DFT results

formula	space group	system	theory	atomic volume [Å³ per atom]	experiment
orthorhombic Ti5Si2O	Cmcm, #63	-	r2SCAN	14.0	-
triclinic Fe3In2O6	P-1, #2	-	r²SCAN+U	12.1	-
tetragonal Y4Ge	I41/amd, #141	-	r2SCAN	31.0	-
monoclinic BaWF8	P21/c, #14	-	r2SCAN	14.9	-
orthorhombic La2Te3	Pnma, #62	-	r²SCAN+rVV10	34.2	-
tetragonal Sc2BeC2	I4/mmm, #139	-	r2SCAN	12.7	-
sellaite (MgF2)	-	-	r²SCAN0	10.6	volume 10.88 Å³/atom (diffraction)
monoclinic Bi2CrS4	P21/m, #11	-	r²SCAN+rVV10	22.7	-
orthorhombic Bi2Ge2S5	Pnma, #62	-	r²SCAN+rVV10	23.3	-
rhombohedral Hf2Nb2Fe7Rh	R3m, #160	-	r2SCAN	14.3	-
CoRu2S6	P-3	-	r²SCAN+rVV10	14.5	-
orthorhombic Li2Ru2Ge2B	Cmcm, #63	-	r2SCAN	12.3	-
tetragonal LaAu2Sb2	P4/nmm, #129	-	r²SCAN+rVV10	25.1	-
monoclinic Li3BP2O8	C2/c, #15	-	r2SCAN	10.2	Li3BP2O8 (P-1): volume 9.97 Å³/atom (293 K, diffraction)
tetragonal RbFeO2	P42/ncm, #138	-	r²SCAN+U	18.5	RbFeO2 (Pbca): volume 16.86 Å³/atom (298 K, diffraction)
monoclinic GaP3N6	P21/c, #14	-	r²SCAN+rVV10	10.8	-
monoclinic InSbO4	P2/c, #13	nonmagnetic calculation	r2SCAN	12.1	-
alpha-LiErO2	-	-	HSE06	12.3	volume 12.53 Å³/atom (diffraction)
tetragonal Ag3Cd2Al3O8	P-4, #81	-	r2SCAN	13.5	-
SrMo2O7	P1	-	r2SCAN	14.4	-
Ru2VO4F2	P42/mnm	-	r²SCAN+U	10.9	-
LaF	P-3m1	-	r2SCAN	24.7	-
tetragonal Tl2BeSnTe4	I-42m, #121	-	r²SCAN+rVV10	30.7	-
CdSnGeSb2	Imma	-	r²SCAN+rVV10	32.1	-
monoclinic SrCu3SbO5	P21, #4	-	r2SCAN	13.9	-
Cs18CrAs14O4I10	P1	-	r²SCAN+rVV10	40.0	-
orthorhombic MnAlO3	Pnma, #62	-	HSE06	9.7	-
Sc2V3Sb4	P21/m	-	r²SCAN+rVV10	21.4	-
tetragonal PaMn2Al2	I4/mmm, #139	-	r2SCAN	18.6	-
rhombohedral Cs2BaI4	R-3, #148	-	r2SCAN	53.9	-
monoclinic Mo8O21	C2, #5	-	r²SCAN+U	14.5	-
trigonal BaSr2As2	P-3m1, #164	-	r2SCAN	36.5	-